Computed values

| Compound | Symmetry | System | Functional | Calculated band-gap energy [eV] | lab value |
|---|---|---|---|---|---|
| CdCl2-type NiCl2 | R-3m | +2% biaxial strain in the (0001) plane | DFT-HSE06 | 4.08 | unstrained NiCl2 (R-3m): band gap = 4.7 eV (single crystal, 100 K, photoconductivity) |
| Zr₂GeSiO₈ | I-4 | -2% (001) biaxial strain | DFT-PBEsol | 4.27 | - |
| CsCl-type CsI | Pm-3m | - | DFT-r2SCAN | 4.49 | band gap = 6.2 eV |
| 4H-Ge | P6₃/mmc | at 3 gigapascals | PBE0 | 1.32 | - |
| In2GaSe3 | - | sheet, +1% uniaxial strain along a shortest lattice vector | HSE06@PBE | 2.34 | - |
| InGa3Se2S2 | P3m1 | at 6 GPa | r2SCAN+D3(BJ) | 1.10 | - |
| ScRuLa₂O₆ | I4/m | - | DFT-PBE | 0.00 | - |
| high-temperature Ir₂LaSi₂ | - | - | DFT-r2SCAN | 0.00 | band gap = 0 eV (a metal, no gap) |
| ordered WGe₀.₆Si₁.₄ | Fmm2 | under uniaxial strain of +1% in the [100] direction | AM05 | 0.00 | - |
| InTe | C2/m | +0.75% (001) biaxial strain | LDA (VWN) | 0.00 | unstrained InTe (tetragonal TlSe-type, I4/mcm): band gap = 0.4 eV (77 K, scanning tunnelling spectroscopy) |
| Al₆GaP₇ | R3m | - | DFT (LDA) | 1.38 | - |
| CuPt-ordered Ga2PAs | R3m | +2% biaxial strain in the (0001) plane | PBE0@PBE | 2.05 | unstrained Ga2PAs (alloy, F-43m): band gap = 2.0 eV (300 K) |